First-principles data

r²SCAN run on GaNa3O8P2 (C2/m) (remark: without LO-TO splitting) finished: highest optical phonon frequency at Γ = 1187 cm^-1
GGA-PBEsol run on KLiMgSe2 (I-4m2) finished: heat of formation = -1.3 eV per atom
GGA-PBEsol run on Mg5S2Se2Te (R3m) finished: bulk modulus B = 48 GPa
SevenNet-0 (machine-learned potential) run on Al3Ga2Zr (P-4m2) (remark: doubtful: the cell is unstable against strain in DFT) finished: elastic stiffness constant C11 = 108.2 GPa, elastic stiffness constant C12 = 76.72 GPa, elastic stiffness constant C13 = 56.53 GPa, elastic stiffness constant C33 = 138.8 GPa, elastic stiffness constant C44 = -2.60 GPa
GGA-PBEsol run on BaCuInSi2 (I-4m2) finished: mean atomic volume = 21 Å³/atom
HSE run on AuCuIn2O4 (P-6m2), at p = 4 GPa finished: cell parameter a = 3.276 angstrom, unit-cell parameter c = 11.90 angstrom, mass per unit volume = 8.318 g/cc, avg. NN distance rNN = 1.986 angstrom, average nearest-neighbor distance at the 6-coordinate In site = 2.162 angstrom
TASK run on AlAs2Ga3N2 (Pmm2) finished: average DOS within approximately ±0.2 eV of the Fermi level = 0.055 states/eV per atom
EAM (force field) run on Cu3PtTa2 (R-3m) finished: Hill shear modulus = 53.13 GPa, E_Hill = 144.2 GPa, elastic stiffness constant C11 = 248.1 GPa, elastic stiffness constant C12 = 143.8 GPa, elastic stiffness constant C13 = 120.2 GPa, elastic stiffness constant C33 = 250.9 GPa
HSE run on NTa3 (P-6m2) finished: average DOS within approximately ±0.2 eV of the Fermi level = 0.640 states/eV per atom, average vF = 4.370 10⁵ m/s
RPA@r2SCAN run on B2Ir (Pmmn) finished: heat of formation = -0.1 eV per atom
DFT-LDA run on O4Rb2Te (I-42m) finished: mean atomic volume = 27 Å³/atom
DFT-LDA run on Ru2PtNi (Cmmm) finished: calculated VBM–CBM gap = 0.0 eV
r²SCAN run on VNiSb (F-43m), at 2.5 GPa (remark: doubtful: the result may have an error that comes from the set-up or the analysis; without LO-TO splitting) finished: highest optical phonon frequency at Γ = 217 cm^-1
r²SCAN run on In4SSn2Te (I-4) finished: mass per unit volume = 5.267 g/cc, avg. NN distance rNN = 2.741 angstrom, cell parameter a = 6.429 angstrom, unit-cell parameter c = 13.06 angstrom, average nearest-neighbor distance at the 4-coordinate In site = 2.802 angstrom
GW (G₀W₀@PBEsol) run on La5O9Y (P3m1) finished: calculated minimum vertical band gap = 5.661 eV
r²SCAN run on V6Mn4CoPd (I4/mmm) (remark: doubtful) finished: lowest zone-centre optic mode frequency (negative when imaginary) = 105.7 cm^-1
r²SCAN run on BiOSbSr4 (I4mm) finished: electron band mass = 0.24 m₀
HSE run on AlCr6GaN2 (Fm-3m) finished: calculated VBM–CBM gap = 0.0 eV
HSE run on IrNiSi2 (Pmm2) finished: calculated VBM–CBM gap = 0.0 eV
r²SCAN run on AgCuSSiTe3Zn (P1) finished: highest Γ-point phonon frequency of the simulation cell = 425.1 cm^-1, enthalpy of mixing ΔH_mix from the Cm end members Cu2ZnSiSTe3 and Ag2ZnSiSTe3 = 5.876 meV atom⁻¹
rSCAN run on CdMg2Se4Zn (P3m1) finished: calculated minimum vertical band gap = 1.832 eV
r²SCAN run on B-O5Ta2 (C2/c), at p = 9 GPa finished: cell parameter a = 12.65 angstrom, cell parameter along the b axis = 4.772 angstrom, unit-cell parameter c = 5.430 angstrom, mass per unit volume = 9.316 g/cc, avg. NN distance rNN = 1.882 angstrom, distance from tantalum to the closest atom in its first coordination shell = 1.833 angstrom [measured: O5Ta2 (C2/c): a = 12.785, b = 4.854, c = 5.528 Å (X-ray powder diffraction, on the paper's own axes); O5Ta2 (orthorhombic) at ambient pressure: density 8 g/cm³]
HSE run on AlMg4 (Immm) finished: average DOS within approximately ±0.2 eV of the Fermi level = 0.347 states/eV per atom
GGA-PBEsol run on Mg2Si2Y (P4/mmm), +0.8% equibiaxial strain in (001) (remark: without LO-TO splitting) finished: highest optical phonon frequency at Γ = 481 cm^-1